When ZnGa4 (P4/mmm) is calculated with r2SCAN meta-GGA, the average Bader charge of Zn is -0.05 e and the average Bader charge of Ga is 0.01 e.
We ran r2SCAN meta-GGA on RhScMgO4 (Imma) and found that its zz component of the Mg electric-field-gradient tensor in its principal axis system is 1.04 ×10²¹ V/m², its EFG asymmetry parameter η at the Mg site is 0.98, its Mg NQCC (absolute value) is 5.00 MHz, its highest nuclear quadrupole resonance frequency of magnesium is 1.33 MHz, its zz component of the Sc electric-field-gradient tensor in its principal axis system is -1.65 ×10²¹ V/m² and its EFG asymmetry parameter η at the Sc site is 0.99.
We ran r2SCAN meta-GGA on SnPt9Hf2 (P4/mmm) and found that its volume-normalized absorption cross section of a small nanosphere in water (400–700 nm) is 7.8 μm²/μm³ and its volume-normalized absorption cross section of a small nanosphere in water (700–1350 nm) is 2.1 μm²/μm³.
We ran r2SCAN meta-GGA on Cd2CuK3F9 (C2/m) and found that its electron DOS mass mde is 6.8 m_0, its effective density of states in the conduction band at 300 K is 4.4e+20 cm^-3, its splitting between the lowest CB and the next like-spin CB is 1.59 eV, its valence-band hole effective mass is 3.4 m_0, its hole density-of-states effective mass is 4.9 m_0 and its VB effective density of states at 300 K is 2.8e+20 cm^-3.
When Cs2AlF5 (Pmn21) is calculated with r2SCAN meta-GGA, the calculated E_gap is 6.9 eV.
We ran r2SCAN meta-GGA on Sn3Ba7N2 (Cmmm) and found that its interband contribution to ε2 at 0.5 eV is 7.7, its interband contribution to ε2 at 0.75 eV is 8.4, its interband contribution to ε2 at 1 eV is 8.3, its interband contribution to ε2 at 1.25 eV is 13, its interband contribution to ε2 at 1.5 eV is 15 and its interband contribution to ε2 at 2 eV is 12.
We ran r2SCAN meta-GGA on Al3PtLu3Si2 (P-62m) and found that its average Bader charge of Lu is 1.52 e, its average Bader charge of Pt is -3.99 e, its average Bader charge of Al is 1.47 e and its average Bader charge of Si is -2.49 e.
We ran r2SCAN meta-GGA on Al2CuIr2MnTi2 (P-4m2) and found that its Fermi-level density of states is 0.28 per eV per atom.
When PuAg2F6 (Immm) is calculated with r²SCAN+U, the avg. Bader vol. (Ag) is 19.3 Å^3, the avg. Bader vol. (Pu) is 15.4 Å^3 and the avg. Bader vol. (F) is 13.5 Å^3.
When Mn3Tl2CsCl9 (R-3m) is calculated with HSE06 hybrid DFT, the calculated E_gap is 4.7 eV.
When Rh4La2LiAs3 (P-4m2) is calculated with r2SCAN meta-GGA, the free-carrier plasma energy without interband screening is 2.55 eV, the lowest bare plasma energy over all polarisations is 1.86 eV, the lowest volume plasmon energy Ep is 14.45 eV, the solar absorptance αs (opaque) is 49 %, the luminous transmittance T_lum for a 10 nm thin film is 28 % and the hyperbolic bandwidth is 0.00 eV.
We ran r²SCAN + spin-orbit coupling on Y(SO4)(OH) (yttrium sulfate hydroxide) (P21/c) and found that its valence-band spin splitting is 0.00 meV, its valence-band spin-splitting coefficient α is 0.00 eV Å, its conduction-band spin splitting is 0.00 meV and its CB spin-splitting coefficient α is 0.00 eV Å.
When SnInSc6 (P4/mmm) is calculated with r2SCAN meta-GGA, the calculated E_gap is 0.0 eV.
When NbRbCsCl6 (P-31c) is calculated with r²SCAN+rVV10, the in-plane (ab) electron effective mass is 17 m_0 and the electron effective mass along [001] is 10 m_0.
We ran r²SCAN+rVV10 on GaCs3Te4 (Imm2) and found that its V/N is 47 Å³ per atom.
When InZnMg5 (P4/mmm) is calculated with r2SCAN meta-GGA, the n(Zn 3d) per atom summed over filled states is 10, the mean energy of the filled zinc 3d states measured from the Fermi level is -7.63 eV, the n(In 5s) per atom summed over filled states is 1.7, the mean energy of the filled indium 5s states measured from the Fermi level is -5.55 eV, the n(In 5p) per atom summed over filled states is 3.6 and the mean energy of the filled indium 5p states measured from the Fermi level is -2.54 eV.
We ran r2SCAN meta-GGA on BiPdY4 (P21/m) and found that its n(Bi 6p) per atom summed over filled states is 3.8 and its mean energy of the filled bismuth 6p states measured from the Fermi level is -2.94 eV.
We ran r²SCAN+rVV10 on Ba6P2NF3 (C2/m) and found that its electron effective mass me* at 6° to [101] is 0.52 m_0, its electron m* (∥ b) is 0.60 m_0 and its electron effective mass me* at 2° to [10−1] is 0.91 m_0.
When double perovskite MoYSr2O6 is calculated with r²SCAN+U shifted to the HSE06 gap, the RI at 589 nm (close to the ab-plane normal) is 1.43, the index of refraction for b-polarized light (589 nm) is 1.83 and the refractive index n at 4° from [100] (λ = 589 nm) is 1.92.
When TiAu2Cs2Te4 (C222) is calculated with r²SCAN+rVV10, the Ti NQCC (absolute value) is 5.65 MHz, the highest nuclear quadrupole resonance frequency of titanium is 1.21 MHz, the zz component of the Te electric-field-gradient tensor in its principal axis system is 22.0 ×10²¹ V/m² and the EFG asymmetry parameter η at the Te site is 0.76.
When Sn3AlSc5 (P63/mcm) is calculated with r2SCAN meta-GGA, the avg. Bader vol. (Sc) is 13.0 Å^3, the avg. Bader vol. (Al) is 24.2 Å^3 and the avg. Bader vol. (Sn) is 36.4 Å^3.
When Mg2CuF6 (Cmce) is calculated with r2SCAN meta-GGA, the closest Cu–F contact distance is 1.90 Å and the closest Mg–F contact distance is 1.94 Å.
When SnCrF4 (I41md) is calculated with r²SCAN+U, the V/N is 16 Å³ per atom.
When AlMnNi2 (alloy, Pm-3m) is measured, the formation enthalpy is -128 kJ/mol, or -0.3317 eV/atom (high-temperature direct reaction calorimetry). We ran r2SCAN meta-GGA on AlMnNi2 (P4/mmm) and found that its formation enthalpy is -0.5 eV atom⁻¹.